* GaSbSeTe2, 2D sheet: HSE03 (remark: doubtful) electron affinity 4.38 eV
* ScCo4Si (P-6m2): PBEsol density of states within about 0.2 eV of the Fermi level 1.204 states/eV per atom, spin polarisation near the Fermi level -59.56 %, largest spin moment on one atom 1.355 μB
* monoclinic RuFe3N (C2): r²SCAN+rVV10 density of states within about 0.2 eV of the Fermi level 0.717 states/eV per atom, spin polarisation near the Fermi level -29.09 %, largest spin moment on one atom 2.740 μB
* rhombohedral Li2TaSbO6 (R3): PBEsol volume 10.6 Å³ per atom
* cubic CdSc2O4 (Fd-3m): PBE density 4.710 g/cm³, mean distance to the nearest neighbour 2.149 Å, lattice constant a 9.090 Å, mean distance from the Sc site to its 6 nearest neighbours 2.138 Å
* monoclinic CuMnV2S7 (C2): PET-OMat-S (machine-learned potential) (remark: without LO-TO splitting) highest zone-center phonon frequency 416 cm⁻¹
* rhombohedral YInAl2O6 (R32), under biaxial strain of -3% in the (0001) plane, other dimensions fixed: PET-OMAD-S+D3(BJ) (machine-learned potential) energy relative to the unstrained cell 33.00 meV/atom, mean in-plane stress, positive in tension -19.23 GPa
* triclinic Na7AgB4O10 (P1): r2SCAN mean electron effective mass 0.55 electron masses
* orthorhombic Sc6Cr2In (Immm): PBE largest spin moment on one atom 2.100 μB
* LiCoF4 (P21/c), +2% uniaxial strain along [010]: revPBE largest spin moment on one atom 3.043 μB [observed: LiCoF4 (P21/c): ordered moment = 3.62 μB (for Co, at 2 K, by neutron diffraction, on a powder)]
* trigonal NbSnS2Se2 (P3m1): PBE density of states within about 0.2 eV of the Fermi level 0.544 states/eV per atom
* rhombohedral CoAg (R-3m), FM ordering: PBEsol lattice constant a 2.670 Å, lattice constant c 13.32 Å, density 10.10 g/cm³, mean distance to the nearest neighbour 2.670 Å
* GeZrSi2O8 (I-4m2): PBE formation energy -2.42 eV per atom
* InGaAsSb (Pmm2), -1.2% biaxial strain in the (001) plane: PET-MAD-S 1.6 (machine-learned potential) energy relative to the unstrained cell 1.999 meV/atom, mean in-plane stress, positive in tension -0.941 GPa
* tetragonal Zn3SSe2 (I-4m2): Stillinger-Weber (force field) lowest optical phonon at the zone centre (negative if imaginary) 94.76 cm⁻¹
* orthorhombic TlBiW2O6 (Pmm2): PET-OMat-S (machine-learned potential) volume 14.3 Å³ per atom
* monoclinic TiSi2O6 (C2): PBEsol (remark: without LO-TO splitting) highest zone-center phonon frequency 1093 cm⁻¹
* orthorhombic LiCuO (Cmcm): PBE0 calculated smallest direct gap 3.322 eV
* tetragonal Li8O3S (P-42m): PBEsol (remark: without LO-TO splitting) highest zone-center phonon frequency 769 cm⁻¹
* YScAlN3 (P3m1), -0.8% uniaxial strain along [1-100]: PBE (remark: doubtful) mean electron effective mass 0.29 electron masses
* monoclinic ordered Hf0.375Ti0.625N (P2/m), under biaxial strain of +1% in the (001) plane: r2SCAN longest distance from Ti to its first shell of neighbours 2.228 Å, strain normal to the (001) plane -0.703 %
* tetragonal Ba2HfO4 (I4/mmm): PBEsol volume 16.5 Å³ per atom
* cubic cobalt metal (Co) (Fm-3m): r2SCAN density of states within about 0.2 eV of the Fermi level 0.657 states/eV per atom, mean Fermi velocity 5.438 10⁵ m/s, spin polarisation near the Fermi level -60.41 %, largest spin moment on one atom 1.964 μB [observed: Co (cubic close-packed (fcc), nanocrystalline, Fm-3m): ordered moment = 1.8 μB (film, 21.6 nm, for Co, 300 K, SQUID magnetometry)]
* rhombohedral RbLaF4 (R-3m), under biaxial strain of +1.6% in the (0001) plane: LDA energy relative to the unstrained cell 2.754 meV/atom, mean in-plane stress, positive in tension 1.898 GPa
* Ga2AsCl (Pmn21): PET-MAD-S 1.6 (machine-learned potential) shear modulus (Hill average) 13.04 GPa, Young's modulus (Hill average) 34.14 GPa, Poisson's ratio (Hill average) 0.309, longitudinal speed of sound in a polycrystal 3.485 km/s, transverse speed of sound in a polycrystal 1.831 km/s, elastic Debye temperature 204.1 K
* monoclinic PdPtGeSi (Pm): PBE lattice constant a 5.714 Å, lattice constant b 3.623 Å, lattice constant c 6.187 Å, density 10.43 g/cm³, mean distance to the nearest neighbour 2.467 Å, β of the conventional cell 90.17 °
* hexagonal Fe4C2AsCl (P-6m2): SevenNet-0 (machine-learned potential) (remark: without LO-TO splitting) highest zone-center phonon frequency 512 cm⁻¹
* orthorhombic Li3Ag3Sn2 (Pmm2): PBE density of states within about 0.2 eV of the Fermi level 0.266 states/eV per atom
* tetragonal ordered HfVGe0.5Si0.5 (P4mm): PBEsol density of states within about 0.2 eV of the Fermi level 0.430 states/eV per atom
* tetragonal ordered Hf0.5Zr0.5GeO4 (I-4), under biaxial strain of +2% in the (001) plane, other dimensions fixed: SevenNet-0 (machine-learned potential) energy relative to the unstrained cell 13.24 meV/atom, mean in-plane stress, positive in tension 9.579 GPa
* rhombohedral Bi2SSeTe (R3m), under biaxial strain of +0.5% in the (0001) plane: PBE+D3(BJ) lattice constant a 4.192 Å, lattice constant c 28.50 Å, density 7.540 g/cm³, mean distance to the nearest neighbour 2.952 Å, shortest distance from S to its first shell of neighbours 2.969 Å, longest distance from S to its first shell of neighbours 3.007 Å
* orthorhombic ordered In0.6Ga0.4P0.2As0.8 (Imm2), +6.75% [001]/[010] shear strain: LDA (remark: doubtful: the gap is so narrow that the bands may be crossed or inverted) calculated band gap 0.06 eV